Compound; Symmetry; System; Theory; Remark; Result; experimental value
Al5Mo; R-3c; -; r2SCAN+rVV10; -; volume per atom 15.1 Å^3/atom; volume = 15.47 Å³/atom (diffraction)
B2SbAs; Cm; +3% [100] uniaxial strain; WC; -; calculated electronic band gap 0.50 eV; -
InAlS3; R3m; -; TASK; -; conduction-band effective mass 0.36 m₀; -
WSnS3Se; Pm; -; hybrid DFT (HSE06); doubtful: it includes the strain energy of another functional's geometry; heat of formation -0.34 eV per atom; -
AgIr3Ti8; P4/mmm; -; DFT-LDA; -; heat of formation -0.57 eV per atom; -
InTa2; I4/mmm; -; DFT (PBEsol); -; compression modulus 158 GPa; -
Y2Nb2CSi2; C2/m; -; PET-OMat-S (machine-learned potential); without LO-TO splitting; top zone-centre optical mode 667 cm-1; -
Sn2LaNaO6; P4/mmm; -; r2SCAN+rVV10; -; heat of formation -2.46 eV per atom; -
PdCo5; P-3m1; -; MACE-MPA-0 (machine-learned potential); without LO-TO splitting; top zone-centre optical mode 233 cm-1; -
Mg2Hg2S3Se; R-3m; -; DFT (PBEsol); -; volume per atom 19.7 Å^3/atom; -
PbS2; P2_1/c; -; DFT-LDA; -; volume per atom 23.7 Å^3/atom; -
Fe5CoNi; R3m; +4.5% biaxial strain in the (10-10) plane, other dimensions held; DFT (PBEsol); doubtful: the cells may be in different spin or electronic states, so their differences needn't come from the stated change; magnetic moment 1.21 μB per atom; -
Fe5Ga2Si; I4/mmm; -; DFT (PBEsol); -; magnetic moment 0.30 μB per atom; -
V2FeTeS5; Cm; -; DFT-LDA; -; "density of states within about 0.2 eV of the Fermi energy 0.621 states/eV per atom; spin polarization around the Fermi energy -55.32 %; highest spin magnetic moment among all atomic sites 2.007 μ_B"; -
Nb2CoSi2; C2/m; -; PET-OMat-S (machine-learned potential); -; heat of formation -0.67 eV per atom; -
FeMnRb2C6N6; Fm-3m; at the lattice parameters of Cs2MnFeC6N6; DFT (r2SCAN); doubtful: a control may not isolate what it is meant to, or may not be quite as described; calculated electronic band gap 1.68 eV; -
PtNiRh6; Cmmm; -; DFT (r2SCAN); -; "density of states within about 0.2 eV of the Fermi energy 1.268 states/eV per atom; spin polarization around the Fermi energy -4.13 %; highest spin magnetic moment among all atomic sites 1.001 μ_B"; -
C4H12F4O2Se2Sn2; P-1; pressurized to 2 GPa; SCAN+rVV10; -; conduction-band effective mass 1.33 m₀; -
NiPtCo2; Amm2; (100)-plane biaxial strain: -1.5%; SevenNet-l3i5 (machine-learned potential); -; volume per atom 11.9 Å^3/atom; -
Zn2CuPdCa4; P-6m2; -; HSE06+D3(BJ); -; heat of formation -0.22 eV per atom; -
Mn2C; Pnnm; -0.8% uniaxial strain along [010]; DFT (PBEsol); -; magnetic moment 0.96 μB per atom; -
RuTaTi2; Ama2; -; DFT-LDA; -; calculated electronic band gap 0.00 eV; -
CuAuBr6; R-3; (0001)-plane biaxial strain: -2%; DFT (PBEsol); -; volume per atom 25.6 Å^3/atom; -
LuBaP2O8; P-3m1; (0001)-plane biaxial strain: -1%; HSE03+SOC; -; "density of states within about 0.4 eV of the Fermi energy 0.689 states/eV per atom; E_strain 1.349 meV per atom; average in-plane normal stress (+ tensile, − compressive) -1.415 GPa"; -